Calculated properties

Co at an interstitial site in amorphous Al18.18O63.64Zr18.18 (site-averaged) was studied in DFT (r2SCAN) (remark: the same calculation in HSE06 failed its lab check; a learned potential made the glass), where its trap level E_t − E_v (4+/2+) equals 0.24 eV.
LaIrSi (P21/c) was studied in DFT (r2SCAN), where its V_zz(Ir) equals 48.8 ×10²¹ V/m² and its electric field gradient asymmetry η at the iridium nucleus equals 0.31.
P-type carriers in Re2SbO6 (C2/c) was studied in HSE06 + SOC, where its thermoelectric power (TEP) at 600 K with doping of 1e+18 per cubic centimetre equals -6 μV K⁻¹, its thermoelectric power (TEP) at 600 K with doping of 1e+19 per cubic centimetre equals -6 μV K⁻¹, its thermoelectric power (TEP) at 600 K with doping of 1e+20 per cubic centimetre equals -6 μV K⁻¹ and its thermoelectric power (TEP) at 600 K with doping of 1e+21 per cubic centimetre equals -8 μV K⁻¹.
Within DFT (r2SCAN), RhPd7Pt4 (P-3m1) is found to have a Curie point T_c of 352 K, a spin-wave stiffness of 257 meV Å² and an exchange stiffness coefficient of 2.8 pJ/m.
Within HSE06 + SOC, Hf2TlC (P63/mmc) is found to have an intrinsic Seebeck coefficient at 600 K with DOS scattering of -19 μV K⁻¹.
LaMg2Au4In (R-3m) was studied in DFT (r2SCAN), where its V_zz(La) equals 0.05 ×10²¹ V/m², its La quadrupolar coupling constant C_Q (absolute value) equals 0.251 MHz and its frequency of the uppermost La NQR line equals 0.054 MHz.
Experiment gives GeTe (R3m) a bulk modulus of 36.7 GPa (resonant ultrasound spectroscopy at room temperature). Within revPBE, Reuss's bound, as under hydrostatic pressure, rhombohedral GeTe is found to have a bulk elastic modulus of 22 GPa.
Ni replacing Si in amorphous N0.5714Si0.4286 (site-averaged) was studied in hybrid DFT (HSE06) (remark: this method missed its lab check in oxides; a learned potential made the glass; often inside a band), where its vertical CTL (-2 → -3) vs. VBM equals 4.78 eV and its vertical transition level (-2 → -3), depth below the conduction band minimum equals -0.61 eV.